DFT results

LaYSc2O6 [Cm] (+1% biaxial strain in the (001) plane) was studied in LDA, where its mean electron mass equals 1.39 electron masses.
Within HSE06@PBE, trigonal ordered Ga0.5Al0.5N [P3m1] (+2.4% biaxial strain in the (0001) plane) is found to have a computed smallest direct gap of 3.812 eV.
Within GGA-PBE, tetragonal ZrNi4As2 [P4_2/mnm] is found to have an energy of formation of -0.6 eV per atom.
orthorhombic Al3NP2 [C222] (-2% uniaxial strain along [100]) was studied in GGA-PBEsol, where its energy relative to the unstrained cell equals 2.215 meV/atom and its uniaxial stress, positive in tension equals -2.073 GPa.
Within SevenNet-l3i5 (machine-learned potential), Zr2Al3C4 [P63/mmc] is found to have an energy of formation of -0.5 eV per atom.
trigonal Zr2Si3C3Sn2 [P3m1] (at 4 GPa) was studied in PET-OMAD-S (machine-learned potential), where its volume equals 16 Å³ per atom.
Within PET-OMat-S (machine-learned potential), orthorhombic CdMnZnSe3 [Imm2] (remark: not the ground state; without LO-TO splitting) is found to have a top optical phonon of 214 cm⁻¹.
Within GGA-PBE, monoclinic AgCuAl2 [P2/m] (-2.4% biaxial strain in the (001) plane) is found to have a lowest optical phonon at the zone centre (negative if imaginary) of 80.19 cm⁻¹.
Within HSEsol, an ultrathin sheet of GeSb2Se4 (-1% uniaxial strain in its plane, at right angles to a shortest lattice vector) (remark: doubtful: the step to a band edge, which was taken from another method's bands, may not hold here) is found to have a computed band gap of 0.3 eV.
Within GFN1-xTB (tight binding), rhombohedral ordered Sn0.25Ge0.75 [R3m] (+2% uniaxial strain along [0001], other dimensions held) is found to have an energy relative to the unstrained cell of 3.697 meV/atom and a uniaxial stress, positive in tension of 2.125 GPa.
Within GGA-PBEsol, tetragonal ordered Ge0.1Si0.9 [I-4m2] is found to have a computed band gap of 0.4 eV.
Within AM05, monoclinic ordered Ge0.5Si2.5N4 [Pm] is found to have a hole mass (harmonic mean over directions) of 1.037 m_e.
cubic MnPtAs [F-43m] (no spin) was studied in GGA-PBE, where its computed band gap equals 0.0 eV.
monoclinic MnVSi2 [P2_1] was studied in MACE-MPA-0 (machine-learned potential) (remark: without LO-TO splitting), where its top optical phonon equals 421 cm⁻¹.
Within AM05, orthorhombic VS2 [Imma] is found to have a net moment of 0.3 μB per atom.
trigonal Mo2IrCo [P3m1] (+1% biaxial strain in the (0001) plane, other dimensions held) was studied in PET-OMat-S (machine-learned potential), where its energy relative to the unstrained cell equals 4.852 meV/atom and its mean in-plane stress, positive in tension equals 5.406 GPa.
Within GGA-PBE, trigonal WSi3C4 [P3m1] is found to have a computed band gap of 0.0 eV.
Within rev-vdW-DF2, trigonal ScGe2SbTe5 [P3m1] (+1.5% biaxial strain in the (0001) plane) is found to have a mean electron mass of 0.25 electron masses.
Within GGA-PBE, hexagonal ordered PdSe0.5Te0.5 [P-6m2] is found to have a lattice constant a of 4.061 Å, a lattice constant c of 5.725 Å, a density of 8.519 g/cm³, a mean distance to the nearest neighbour of 2.741 Å, a shortest distance from Pd to its first shell of neighbours of 2.735 Å and a longest distance from Pd to its first shell of neighbours of 2.907 Å.
monoclinic GaAl2B3N6 [Cm] (+3% uniaxial strain along [100], other dimensions held) was studied in GGA-PBEsol, where its hole mass (harmonic mean over directions) equals 0.789 m_e, its energy relative to the unstrained cell equals 9.608 meV/atom and its uniaxial stress, positive in tension equals 11.48 GPa.
orthorhombic MnCoPtNi [Pmm2] was studied in SevenNet-0 (machine-learned potential), where its volume equals 12 Å³ per atom.
Within LDA, tetragonal PbGa [I-4m2] (remark: doubtful: it includes the strain energy of another functional's geometry) is found to have an energy of formation of 0.2 eV per atom.
Within r2SCAN+rVV10, hcp Zn is found to have a volume of 14 Å³ per atom. As measured, Zn (P63/mmc) has a volume of 15.21 Å³/atom (diffraction).
monoclinic ordered In0.75Al0.25N [Pm] was studied in PET-OMat-S+D3(BJ) (machine-learned potential), where its volume equals 14 Å³ per atom.